PBE run on wurtzite indium(III) nitride, biaxially strained by -3% in the (101̄0) plane finished: volume = 15.5 Å³/atom; vs experiment: unstrained InN (P63mc): volume = 15.39 Å³/atom (diffraction)
revTPSS run on WTiSiGe (Pmm2) (remark: doubtful: it includes the strain energy of another functional's geometry) finished: energy of formation = -0.32 eV/atom
PBEsol run on BaSrSb₄O₁₂ (P2/m, monoclinic), under uniaxial strain of +1.5% in the [100] direction finished: volume = 15.3 Å³/atom
SCAN run on HfNbAlC (P3m1, trigonal) (remark: doubtful: it includes the strain energy of another functional's geometry) finished: energy relative to the P-3m1 order = -8.855 meV/atom
PBE run on Y₂TaAsO₈ (Cm, monoclinic), biaxially strained by -2% in the (100) plane finished: calculated band gap = 2.80 eV
HSE06@PBE run on InGa₇P₅As₃ (Cm, monoclinic), under uniaxial strain of +1% in the [010] direction (remark: doubtful: the k-mesh, or the interpolation on it, may be too coarse) finished: calculated band gap = 1.49 eV
PBEsol run on 4H-silicon carbide, initialized in form 2 of P63mc finished: density = 3.204 g/cm³, mean distance to the nearest neighbour = 1.888 Å, lattice constant a = 3.083 Å, lattice constant c = 10.09 Å, shortest distance from Si to another atom = 1.887 Å; vs experiment: density = 3.21 g/cm³ (4-layer polytype, ceramic, sintered, mixed 4H/6H, powder with 0.6 wt% O), a = 3.08 Å (4H, may contain about 1 at% Al, X-ray diffraction)
PBE run on Lu2Ni3Si5 (Ibam) finished: lattice constant a = 9.586 Å, lattice constant b = 10.96 Å, lattice constant c = 5.573 Å; vs experiment: a = 9.604, b = 11.014, c = 5.512 Å (powder, X-ray diffraction, on the paper's own axes)
PBE run on LiCuI₂ (Pmn2₁, orthorhombic) (remark: doubtful: it includes the strain energy of another functional's geometry) finished: energy of formation = -0.77 eV/atom
PBE run on hcp iron (P6₃/mmc, hexagonal), +3% axial strain along [112̄0] at fixed cross-section (remark: doubtful) finished: density of states within about 0.2 eV of the Fermi level = 1.329 states/eV per atom, mean Fermi velocity = 3.448 10⁵ m/s, energy relative to the unstrained cell = 13.93 meV/atom, uniaxial stress, positive in tension = 14.19 GPa
MACE-MPA-0 (machine-learned potential) run on AuAg9InGe (Pm) finished: lowest optical phonon at the zone centre (negative if imaginary) = 36.91 cm⁻¹
r2SCAN+D3(BJ) run on SrPbBr₄ (P4/nmm, tetragonal), at a pressure of 2 GPa finished: volume = 29.4 Å³/atom
LAK run on EuIn₂Al₂ (Imm2, orthorhombic) finished: largest spin moment on one atom = 6.464 μB
rev-vdW-DF2 run on SnMoTe₄ (P3̄m1, trigonal) finished: volume = 28.3 Å³/atom
PBE run on rutile tantalum dioxide (P4₂/mnm, tetragonal) finished: density = 9.846 g/cm³, mean distance to the nearest neighbour = 2.023 Å, lattice constant a = 4.993 Å, lattice constant c = 2.881 Å, mean distance from the Ta site to its 6 nearest neighbours = 2.064 Å; vs experiment: density = 10 g/cm³ (tetragonal, 298 K), a = 4.709, c = 3.065 Å (tetragonal)
PBE run on KHgCl₃ (Pm3̄m, cubic) finished: volume = 30.4 Å³/atom
PBEsol run on InGaPSb (R3m, rhombohedral), at a pressure of 3 GPa finished: shear modulus (Hill average) = 31.91 GPa, Young's modulus (Hill average) = 83.44 GPa, elastic constant C11 = 123.2 GPa, elastic constant C12 = 50.76 GPa, elastic constant C13 = 42.45 GPa
PBEsol run on Sr₂MgWO₆ (strontium magnesium tungstate) (I4/m, tetragonal), (001) plane strained biaxially by -3%, remaining dimensions unchanged finished: energy relative to the unstrained cell = 23.90 meV/atom, mean in-plane stress, positive in tension = -11.12 GPa
PBE run on FePtPdNi (Pmmm), +1% biaxial strain in the (001) plane finished: lattice constant a = 3.710 Å, lattice constant b = 3.882 Å, lattice constant c = 3.825 Å, density = 12.54 g/cm³, mean distance to the nearest neighbour = 2.664 Å, shortest distance from Pd to its first shell of neighbours = 2.664 Å
PBE run on CoCu (P4/mmm) (remark: doubtful: it includes the strain energy of another functional's geometry) finished: energy relative to the R-3m order = 34.99 meV/atom
PBEsol run on TiHf2O6 (C222) finished: density = 4.073 g/cm³, mean distance to the nearest neighbour = 1.864 Å, lattice constant a = 6.059 Å, lattice constant b = 10.25 Å, lattice constant c = 6.577 Å, mean distance from the Hf site to its 4 nearest neighbours = 1.935 Å
optB86b-vdW run on ThCu2Sn2 (P4/nmm), +2% biaxial strain in the (001) plane finished: calculated band gap = 0.00 eV
r2SCAN run on Zr₂InC MAX phase (P6₃/mmc, hexagonal), biaxially strained by +3% in the (0001) plane finished: volume = 19.2 Å³/atom
PBE run on IrNi₃Ge₂Si₂ (Pm, monoclinic), biaxially strained by +3% in the (100) plane finished: volume = 14.2 Å³/atom
PBE run on MgFeCr₄O₈ (Imm2, orthorhombic), under uniaxial strain of -1.5% in the [100] direction finished: lattice constant a = 5.881 Å, lattice constant b = 5.993 Å, lattice constant c = 8.343 Å, density = 4.699 g/cm³, mean distance to the nearest neighbour = 1.981 Å, shortest distance from Fe to its first shell of neighbours = 1.969 Å
PBE run on Ba2TiSnO6 (P4/mmm), +3% biaxial strain in the (001) plane finished: mean in-plane stress, positive in tension = 7.383 GPa
PBEsol run on Si3GeSn2 (Imm2), -1% uniaxial strain along [010] finished: volume = 24.8 Å³/atom
LDA run on ordered Ga₀.₅Al₀.₅P (P4̄m2, tetragonal), at a pressure of 4.5 GPa finished: volume = 19.0 Å³/atom
PBEsol run on ZnSnPBi (Pmm2, orthorhombic) finished: density of states within about 0.2 eV of the Fermi level = 0.185 states/eV per atom, mean Fermi velocity = 4.099 10⁵ m/s
AM05 run on ordered Mg₀.₇₅Cd₀.₂₅O (Pm3̄m, cubic) finished: mean electron mass = 0.26 m_e
PBE+SOC run on rock-salt titanium monocarbide finished: volume = 10.2 Å³/atom; vs experiment: volume = 10.13 Å³/atom (diffraction)
PBEsol run on PbSrTi₂O₆ (Amm2, orthorhombic) (remark: doubtful) finished: hole mass (harmonic mean over directions) = 1.466 m_e